Compound & Symmetry & Case & Functional & Remark & Result & experimental value \\
\hline
CsScUSe5 & Cmcm & neutral Sc interstitial, 32-atom cell & HSE06 & - & cell spin magnetic moment 11 μ_B; largest atomic spin magnetic moment 2.723 μ_B & - \\
ZrVN$_2$ & P3m1 & - & LDA & - & formation energy from the elements -1.94 eV/atom & - \\
CsRbTeF$_6$ & P3 & - & DD-RSH-CAM & - & calculated widest gap in the density of states around E$_F$ 9.147 eV; calculated energy separation between the highest filled and lowest empty states 9.147 eV & - \\
TaAs$_2$ (tantalum diarsenide) & C2/m & neutral V$_{\mathrm{As}}$ center (8-fold site), 36-atom cell & MS0 & - & calculated energy separation between the highest filled and lowest empty states 0.000 eV & - \\
A15 molybdenum(001) slab & - & 5.6 Å film & MS0 & - & calculated band gap 0.00 eV & bulk Mo (Im-3m): band gap = 0 eV (a metal, no gap) \\
Sb$_3$AsS$_6$ & - & neutral V$_{\mathrm{As}}$ center in a sheet, 40-atom cell & PBEsol & - & z$_{max}$ − z$_{min}$ of the atomic positions 5.270 angstrom; avg. 1NN radial relaxation around the defect (+ outward, − inward) 0.410 angstrom; largest displacement of a host atom 0.642 angstrom & - \\
Hf$_3$P & Cmcm & neutral V$_{\mathrm{Hf}}$ center (10-fold site), 24-atom cell, Hf-rich & PBEsol & - & formation energy E$_f$ 3.01 eV & - \\
Fe$_7$Pt$_3$Ni$_2$ & P2/m & neutral O$_{\mathrm{i}}$ center, 24-atom cell, from the pure elements & PBEsol & - & formation energy E$_f$ -1.52 eV & - \\
RbKMgCl4 & I4mm & - & r²SCAN & - & calculated widest gap in the density of states around E$_F$ 5.660 eV; calculated energy separation between the highest filled and lowest empty states 5.660 eV & - \\
Ta2CrPd9 & P4/mmm & neutral Cr-on-Ta antisite, 24-atom cell, from the pure elements & vdW-DF2 & doubtful: it includes the strain energy of another functional's geometry & formation energy E$_f$ 0.40 eV & - \\
Pd$_{13}$Ni$_2$ & P$\bar{1}$ & neutral V$_{\mathrm{Pd}}$ center (site 4 of 7), 30-atom cell, Ni-rich & r²SCAN & - & formation energy E$_f$ 1.33 eV & - \\
ZrPt$_4$Au$_4$ & I4/mmm & - & r²SCAN & - & volume 16.7 Å³ per atom & - \\
WO2 & Fm-3m & Sc substituting for W, 1 in 8 & LDA & - & near-Fermi-level density of states (DOS, window half-width ≈ 0.4 eV) 1.054 states/eV per atom & - \\
Mo3W & Fm-3m & - & SG4 & - & compression modulus 292 GPa & - \\
Sc$_2$AsSe & P4/mmm & neutral As$_{\mathrm{Sc}}$ center (next to 4 As and 2 Se), 32-atom cell, from the pure elements & r²SCAN & - & formation energy E$_f$ 5.08 eV & - \\
Ta2NbSi2 & P4/mbm & (100) surface, 6.7 Å film & PBEsol & - & γ$_{surf}$ 2.77 J/m² & - \\
PdAuSn$_6$Sb$_2$(100) slab & C2 & 11.6 Å film & HSE06 & - & calculated band gap 0.00 eV & - \\
BeCd$_3$Te$_2$Se$_2$ & Cmm2 & - & PBEsol & - & compression modulus 51 GPa & - \\
Cd2Hg3Zn2Te7 & P1 & Ga substituting for Hg (site 3 of 3), 1 in 6 & r²SCAN & doubtful & ΔE$_{sub}$ 0.31 eV & - \\
Cu2CdSnTe4 & I-42m & Au substituting for Cd, 1 in 4 & SG4 & - & calculated energy separation between the highest filled and lowest empty states 0.000 eV & - \\
B2 nickel monoaluminide & Pm$\bar{3}$m & W$_{\mathrm{Ni}}$ center, 1 in 16 & vdW-DF-cx & doubtful: it includes the strain energy of another functional's geometry & ΔE$_{sub}$ 2.51 eV & - \\
IrRhZnSn & F-43m & - & PBEsol+DMFT & - & largest long-lived d-shell local moment in the paramagnetic state 0.090 μ_B; instantaneous d-shell moment (maximum over sites) 1.095 μ_B; ratio of the quasiparticle effective mass to the band mass 1.070 & - \\
TiS2 & I41/amd & Gd substituting for Ti, 1 in 8 & HSE06 & doubtful & cell spin magnetic moment 7 μ_B; largest atomic spin magnetic moment 6.855 μ_B & - \\
SrGeF$_6$ (strontium hexafluorogermanate) & R$\bar{3}$m & (11$\bar{2}$0) face, 3.6 Å film & optB88-vdW & - & calculated band gap 5.60 eV & - \\
Sc$_5$Bi$_3$O$_4$S$_8$ & Imm2 & - & r2SCAN+D3(BJ) & - & ΔH$_{mix}$ relative to Bi$_2$OS$_2$ (P4/nmm) and Sc$_2$OS$_2$ (P4/nmm) 66.07 meV atom⁻¹ & - \\
CsCdAs & P4/nmm & - & LDA & doubtful: the gap is so narrow that the bands may be crossed or inverted & calculated band gap 0.07 eV & - \\
Sc$_5$As$_4$Se & Immm & - & PBEsol & - & Debye characteristic temperature from elastic data 422.0 K & - \\
ZrRu$_2$Si$_2$ & I4/mmm & - & r²SCAN & - & unit cell dimension a 4.078 angstrom; unit-cell edge length c 9.329 angstrom; ρ 7.482 g/cm³; average distance from each atom to its closest neighbor 2.492 angstrom; minimum distance between any two atoms 2.340 angstrom & - \\
CsLi$_2$YBr$_6$ & P1 & - & HSE06 & - & calculated widest gap in the density of states around E$_F$ 5.525 eV; calculated energy separation between the highest filled and lowest empty states 5.525 eV & - \\
η-Ti$_4$Ni$_2$O & - & Mn$_{\mathrm{Ni}}$ center, 1 in 8 & HSE06 & - & near-Fermi-level density of states (DOS, window half-width ≈ 0.4 eV) 0.371 states/eV per atom; spin polarisation of the electronic states near the Fermi level 8.30 %; cell spin magnetic moment 8.541 μ_B; largest atomic spin magnetic moment 3.591 μ_B & - \\
TiAu$_2$Zn$_2$ & Cmcm & - & r²SCAN & - & near-Fermi-level density of states (DOS, window half-width ≈ 0.2 eV) 0.388 states/eV per atom & - \\
Ni$_2$Cu$_2$Al$_3$(11$\bar{2}$0) slab & R3m & 6.7 Å film & r2SCAN+rVV10 & doubtful: it includes the strain energy of another functional's geometry & γ$_{surf}$ 1.70 J/m² & - \\